Computed values

SrTeO₄ (space group Pbcn, orthorhombic) by HSE06 hybrid DFT -> calculated minimum direct band gap 4.43 eV
NbO₅P (space group P2₁2₁2₁, orthorhombic) by HSE06 hybrid DFT -> calculated minimum direct band gap 4.35 eV, bandgap calculated with spin–orbit coupling (SOC) 4.28 eV
InBi₃O₆ (space group R3̄, rhombohedral) by HSE06 hybrid DFT -> calculated minimum direct band gap 3.36 eV
AlIrTa2O8 (space group Cmm2) by PBE0 -> calculated minimum direct band gap 3.80 eV, calculated density 9.16 g/cm^3, decomposition energy (negative if stable) 21 meV atom⁻¹
Ca₄Sn₃As₂S₁₁O₄₈ (space group P1, triclinic) by r²SCANh -> calculated minimum direct band gap 2.56 eV, calculated density 3.05 g/cm^3
TeO₂ (space group P2₁2₁2₁, orthorhombic) by HSE06 hybrid DFT -> calculated minimum direct band gap 4.41 eV [expt.: TeO2 (alpha-TeO2 (paratellurite), P41212): smallest direct gap = 3.79 eV (powder, diffuse reflectance spectroscopy)]
Na2SnGeP2 (space group Pm) by HSE06 hybrid DFT -> calculated minimum direct band gap 1.73 eV
ScS2 (space group C2/m) by HSE06 hybrid DFT -> calculated minimum direct band gap 2.38 eV
Tl2OsO5 (space group P21/c) by HSE06 hybrid DFT -> calculated minimum direct band gap 1.45 eV
MoZrO₄ (space group I4₁/amd, tetragonal) by r²SCAN+U -> calculated minimum direct band gap 3.18 eV, bandgap calculated with spin–orbit coupling (SOC) 2.78 eV
Bi3InS6 (space group R3m) by HSE06+D3 -> calculated minimum direct band gap 1.27 eV, bandgap calculated with spin–orbit coupling (SOC) 0.62 eV, calculated density 6.51 g/cm^3, decomposition energy (negative if stable) 52 meV atom⁻¹
Co₂Sr₅N₄ (space group P4/ncc, tetragonal) by HSE06 hybrid DFT -> calculated minimum direct band gap 1.45 eV
V₇Nb₅O₃₀ (space group P2, monoclinic) by HSE06 hybrid DFT -> calculated minimum direct band gap 2.98 eV
Al₂Ga₂Ge₉SiO₂₆ (space group P1̄, triclinic) by r²SCAN+rVV10 -> calculated minimum direct band gap 3.25 eV
Sn₂AlI₃Cl₄ (space group P3̄, trigonal) by HSE06+D3 -> calculated minimum direct band gap 2.43 eV, bandgap calculated with spin–orbit coupling (SOC) 1.99 eV, calculated density 3.75 g/cm^3, decomposition energy (negative if stable) 103 meV atom⁻¹
CuGaSnS4 (space group I-4) by HSE06 hybrid DFT -> calculated minimum direct band gap 1.79 eV, bandgap calculated with spin–orbit coupling (SOC) 1.79 eV, calculated density 4.10 g/cm^3, decomposition energy (negative if stable) 40 meV atom⁻¹
YTlCs₂I₆ (space group P2₁/c, monoclinic) by HSE06 hybrid DFT -> calculated minimum direct band gap 3.85 eV, bandgap calculated with spin–orbit coupling (SOC) 3.34 eV
TiSi₅N₈ (space group Pm, monoclinic) by HSE06 hybrid DFT -> calculated minimum direct band gap 3.67 eV, calculated density 3.27 g/cm^3, decomposition energy (negative if stable) 81 meV atom⁻¹
Mo3Sb5Te2 (space group I4/mmm) by HSE06 hybrid DFT -> calculated minimum direct band gap 1.33 eV, bandgap calculated with spin–orbit coupling (SOC) 1.12 eV
WTl₂O₄ (space group P3̄m1, trigonal) by HSE06 hybrid DFT -> calculated minimum direct band gap 4.41 eV, bandgap calculated with spin–orbit coupling (SOC) 4.00 eV
ULiO₃Br (space group Imma, orthorhombic) by HSE06 hybrid DFT -> calculated minimum direct band gap 3.00 eV
GaCd₂AgO₄ (space group I4̄2m, tetragonal) by HSE06 hybrid DFT -> calculated minimum direct band gap 1.24 eV, bandgap calculated with spin–orbit coupling (SOC) 1.06 eV
BS (space group R3m, rhombohedral) by HSE06+D3 -> calculated minimum direct band gap 4.16 eV, calculated density 2.71 g/cm^3, decomposition energy (negative if stable) 7 meV atom⁻¹
LiMgTiSbO6 (space group R3) by HSE06 hybrid DFT -> calculated minimum direct band gap 4.73 eV